Simulation summary

When Sb_V in a sheet of VSe2 (vanadium diselenide) (at an equibiaxial in-plane strain of +1.6%, 1 of every 12 replaced) is calculated with PBEsol (remark: not the ground state), the average DOS within approximately ±0.4 eV of the Fermi level is 0.610 states/eV per atom, the spin polarisation of the electronic states near the Fermi level is -3.02 %, the total magnetization of the cell is 5.779 Bohr magnetons and the maximum local spin moment is 0.520 Bohr magnetons.
We ran PBEsol on RuO2 (I41/amd) and found that its volume is 12 Å³ per atom. In the lab, RuO2 (P42/mnm) shows a volume of 10.45 Å³/atom (diffraction).
When C_P (site 1 of 2) in a sheet of Ge4P2BrCl (25% C substitution) is calculated with r2SCAN (remark: doubtful), the work function φ is 5.3 eV.
When a sheet of Sb2Te3 (R-3m) (1 layer) is calculated with LDA, the cleaving energy is 0.4 J/m^2.
When Zr5CN4 (#166) is calculated with PBEsol, the formation energy from the elements is -1.8 eV per atom.
When a MgZnTe2(11-20) slab (#160) (slab thickness = 6.6 Å) is calculated with r2SCAN, the EA is 3.4 eV.
When the (001) surface of stishovite (SiO2) (P42/mnm) (5.4 Å film) is calculated with PBEsol, the surface energy γ is 1.3 J/m^2. In experiments on SiO2 (amorphous), the mean surface energy is 0.26 J/m² (296 K, total surface energy (enthalpy), heat of solution).
When an epsilon-indium sulfide(0001) slab (slab thickness = 11.6 Å) is calculated with LDA, the IP is 6.9 eV.